First-principles data

Task: estimate the PBEsol result for tetragonal BeO in I4/m (+1.5% (001) biaxial strain).
Answer: calculated VBM–CBM gap 6.21 eV
When unstrained BeO (wurtzite, P63mc) is measured, the band gap is 10.5 eV (approximate value).

Task: estimate the HSE06 result for TlSe-type InGaSe₂.
Answer: formation energy -0.57 eV atom⁻¹

Q: What does PBEsol give for monoclinic Cu₂ZrSe₃ in C2/m (remark: doubtful: the gap is so narrow that the bands may be inverted)?
A: The hole eff. mass (directional harmonic avg.) is 0.393 m0.

Q: What does PBEsol give for Ca2Cu2In in Immm?
A: The lowest Γ-point phonon frequency excluding acoustic modes (imaginary reported as negative) is 87.64 cm⁻¹.

Task: estimate the PBEsol result for trigonal CaSn₂ in P3̄m1.
Answer: formation energy -0.47 eV atom⁻¹

Task: estimate the r²SCAN result for orthorhombic TaRh₂B₄ in Immm (remark: without LO-TO splitting).
Answer: highest optical phonon frequency at Γ 747 cm⁻¹

Q: What does GFN1-xTB (tight binding) give for rhombohedral Ga₃AlBP₅ in R3m?
A: The volume per atom is 20.2 Å³ per atom.

Task: estimate the SCAN result for RuB in P-6m2 (-2% biaxial strain in the (10-10) plane).
Answer: calculated VBM–CBM gap 0.00 eV

Task: estimate the r²SCAN result for orthorhombic LiAuS in Cmcm (remark: doubtful: it relaxed to a cell whose proportions differ from the given one's by over 8%).
Answer: formation energy -0.76 eV atom⁻¹

Q: What does LDA give for MgHg3S4 in P-4m2 (remark: doubtful: the gap is so narrow that the bands may be crossed or inverted)?
A: The calculated VBM–CBM gap is 0.05 eV.

Task: estimate the r²SCAN result for full-Heusler CrCo₂Al.
Answer: a 5.665 Å, mass per unit volume 7.190 g/cm^3, mean nearest-neighbour (NN) spacing 2.453 Å, shortest Co–neighbor distance in the first coordination shell 2.453 Å and longest Co bond length in the first coordination shell 2.453 Å
Experiment gives it a = 5.73 Å (L21 full Heusler).

Q: What does PBEsol give for BaRhCu2 in R-3m?
A: The formation energy is -0.05 eV atom⁻¹.

Task: estimate the r2SCAN0 result for trigonal ZrMn₂O₆ in P3̄1m (under an applied pressure of 2.5 GPa) (remark: not the ground state).
Answer: magnetic moment 0.67 μB/atom

Task: estimate the HSE06 result for triclinic In₂AlGaSe₄ in P1 (-0.8% (001) biaxial strain).
Answer: calculated VBM–CBM gap 0.59 eV

Q: What does SevenNet-0+D3(BJ) (machine-learned potential) give for rhombohedral In₇PAs₆ in R3m (+1% [112̄0] uniaxial strain) (remark: without LO-TO splitting)?
A: The highest optical phonon frequency at Γ is 312 cm⁻¹.

Task: estimate the HISS result for Cu2CdSiSeTe3 in Cm (-2% uniaxial strain along [100]) (remark: without LO-TO splitting).
Answer: highest optical phonon frequency at Γ 406 cm⁻¹